GFN1-xTB (tight binding) run on Ge9C (space group Cm), -1.5% biaxial strain in the (010) plane finished: calculated energy gap = 0.0 eV
rev-vdW-DF2 run on monoclinic PdPtSe4 (space group P21/c, monoclinic) finished: calculated energy gap = 0.1 eV
GGA-PBE run on monoclinic Se (space group C2/m, monoclinic), at a pressure of 4 GPa finished: calculated energy gap = 0.0 eV [measured: Se (hexagonal selenium, P3121) at ambient pressure: band gap = 1.8 eV (quoted experimental value)]
GGA-PBE run on cubic InTi3N4 (space group Pm-3m, cubic), in the Zr3InN4 lattice finished: calculated energy gap = 0.0 eV